{"compound": "In3Bi3S8", "space_group": "R-3m", "system": "Cd substituting for In (6-fold site), 1 in 6", "method": "DFT-r2SCAN", "density of states within about 0.4 eV of the Fermi level [states/eV per atom]": 0.204}
{"compound": "monoclinic Cu3AgIn4Te8", "space_group": "Cm", "method": "DFT-r2SCAN", "mean distance from Ag to its 4 nearest neighbours [Å]": 2.770, "mean distance from Cu to its 4 nearest neighbours [Å]": 2.597}
{"compound": "Ag3ZnIn3", "space_group": "P63/mmc", "system": "(0001) surface, 6.7 Å film", "method": "DFT-r2SCAN", "calculated band gap [eV]": 0.00}
{"compound": "tetragonal MgZnSi2P4", "space_group": "I-4", "system": "point defect Au_Zn, site fraction 1/5", "method": "r²SCAN+rVV10", "net spin moment of the cell [μB]": 0.989, "largest spin moment on one atom [μB]": 0.159}
{"compound": "rhombohedral Hf2RuAl3", "space_group": "R-3m", "system": "point defect V_Hf^{×}, 24-atom simulation cell, with respect to the elemental phases", "method": "DFT-r2SCAN", "defect formation energy [eV]": 3.08}
{"compound": "orthorhombic TaVWSi6(010) surface", "space_group": "Fmm2", "system": "7.9 Å slab", "method": "DFT-PBEsol", "density of states within about 0.2 eV of the Fermi level [states/eV per atom]": 0.630}
{"compound": "trigonal Ta4WC2N3", "space_group": "P3m1", "system": "point defect Nb_Ta (site 2 of 4), site fraction 1/16", "method": "DFT-r2SCAN", "density of states within about 0.4 eV of the Fermi level [states/eV per atom]": 0.275}
{"compound": "orthorhombic Zr3RuO(110) surface", "space_group": "Cmcm", "system": "12.6 Å slab", "method": "DFT-PBEsol", "mean distance to the nearest neighbour [Å]": 2.313, "distance between the film's outermost nuclei [Å]": 11.42, "shortest distance between two atoms [Å]": 2.110}
{"compound": "monoclinic AgBrCl", "space_group": "Cm", "system": "free-standing 2D crystal, thickness of 3 layers", "method": "DFT (LDA)", "density of states within about 0.2 eV of the Fermi level [states/eV per atom]": 0.781}
{"compound": "orthorhombic Sc3Se", "space_group": "Pnma", "system": "point defect La_Sc (14-fold site), site fraction 1/24", "method": "DFT-HSE06", "substitution energy [eV]": 0.50}
{"compound": "triclinic Cr9Li2Si16", "space_group": "P1", "system": "dopants far apart", "method": "DFT-PBEsol", "remark": "doubtful: the moment doesn't fit the electron count, so bands are partly filled on this k-mesh", "net spin moment of the cell [μB]": 2.721, "largest spin moment on one atom [μB]": 0.385}
{"compound": "B19 VPt", "method": "DFT-PBEsol", "volume [Å³/atom]": 13.8, "experiment": "VPt (P4/mmm): volume = 14.08 Å³/atom (diffraction)"}
{"compound": "cubic NbNi4Ag", "space_group": "F-43m", "method": "DFT-r2SCAN", "calculated band gap [eV]": 0.00}
{"compound": "monoclinic Fe3CoPd2Ni6", "space_group": "Pm", "system": "point defect Co_Pd^{×} (next to 4 Fe, 6 Ni and 2 Pd), supercell size: 24 atoms", "method": "HSEsol", "largest spin moment on one atom [μB]": 3.506}
{"compound": "monoclinic GaB2P3", "space_group": "Cm", "system": "point defect V_B^{×} (site 4 of 4), supercell size: 24 atoms", "method": "DFT-HSE06", "remark": "doubtful: the cell, or its vacuum, may be too small for this result", "calculated widest gap near the Fermi level [eV]": 1.339, "calculated gap between filled and empty levels [eV]": 0.000}
{"compound": "monoclinic InAl2GaBP5", "space_group": "Cm", "method": "DFT-r2SCAN", "mean electron mass [m_e]": 0.19}
{"compound": "tetragonal Y2SiS(001) surface", "space_group": "I41/amd", "system": "11.3 Å slab", "method": "MS-PBEl", "remark": "doubtful: it includes the strain energy of another functional's geometry", "surface energy [J/m2]": 0.67}
{"compound": "monoclinic InTaO4", "space_group": "C2", "method": "DFT-r2SCAN", "volume [Å³/atom]": 12.2, "experiment": "InTaO4 (P2/c): volume = 11.98 Å³/atom (diffraction)"}
{"compound": "Nb2VW", "space_group": "P4/mmm", "system": "Mn substituting for V, 1 in 8", "method": "DFT-PBEsol", "remark": "not the ground state; doubtful", "density of states within about 0.4 eV of the Fermi level [states/eV per atom]": 1.114}
{"compound": "In3NPSb", "space_group": "Cm", "system": "neutral Sb vacancy (site 1 of 2), 36-atom cell, from the pure elements", "method": "DFT-PBEsol", "defect formation energy [eV]": 0.34}
{"compound": "Ti3In", "space_group": "Pmmn", "system": "(001) surface, 10.5 Å film", "method": "DFT-HSE06", "remark": "doubtful: it includes the strain energy of another functional's geometry", "surface energy [J/m2]": 1.75}
{"compound": "tetragonal LaSnSe", "space_group": "I4/mmm", "system": "point defect V_Se^{×}, 30-atom simulation cell, with respect to the elemental phases", "method": "DFT-r2SCAN", "defect formation energy [eV]": 3.47}
{"compound": "Cu5Zn2Al", "space_group": "I4/mmm", "system": "(100) surface, 5.6 Å film", "method": "DFT-PBEsol", "work function [eV]": 4.58}
{"compound": "orthorhombic Rb2CuVS4", "space_group": "Fddd", "system": "point defect Mo_V, site fraction 1/4", "method": "DFT-PBEsol", "net spin moment of the cell [μB]": 1, "largest spin moment on one atom [μB]": 0.443}
{"compound": "cubic ScCu5", "space_group": "F-43m", "system": "point defect Ta_Sc, site fraction 1/4", "method": "DFT-HSE06", "density of states within about 0.4 eV of the Fermi level [states/eV per atom]": 0.389}
{"compound": "HfZrO4", "space_group": "I41/amd", "system": "(110) surface, 7.1 Å film", "method": "DFT (LDA)", "ionization energy [eV]": 5.43}
{"compound": "rhombohedral BaPdAg2(10-10) surface", "space_group": "R-3m", "system": "8.0 Å slab", "method": "DFT-PBEsol", "remark": "doubtful: the cells may differ in a second way, such as a distortion that only some of them made, so their differences needn't come from the stated change", "surface energy [J/m2]": 0.85}
{"compound": "orthorhombic Zr5In3(110) surface", "space_group": "Fmmm", "system": "10.2 Å slab", "method": "DFT-HSE06", "density of states within about 0.2 eV of the Fermi level [states/eV per atom]": 0.899}
{"compound": "LaTaN2O", "space_group": "P21/m", "system": "C substituting for N (4-fold site), 1 in 12", "method": "HISS", "calculated widest gap near the Fermi level [eV]": 2.165, "calculated gap between filled and empty levels [eV]": 2.165, "net spin moment of the cell [μB]": 1, "largest spin moment on one atom [μB]": 0.511, "experiment": "undoped LaTaN2O (monoclinic perovskite, C2/m): band gap = 1.95 eV (powder, UV-vis diffuse reflectance)"}
{"compound": "trigonal HgGeTe", "space_group": "P3m1", "method": "DFT-r2SCAN", "lattice constant a [Å]": 4.221, "lattice constant c [Å]": 5.662}
{"compound": "monoclinic LiFePb2O6(001) surface", "space_group": "C2/c", "system": "8.5 Å slab", "method": "DFT-HSE06", "remark": "not the ground state", "work function [eV]": 6.20}
{"compound": "orthorhombic MgZrRh", "space_group": "Pnma", "system": "point defect Ir_Rh, site fraction 1/8", "method": "BEEF-vdW", "density of states within about 0.4 eV of the Fermi level [states/eV per atom]": 0.620}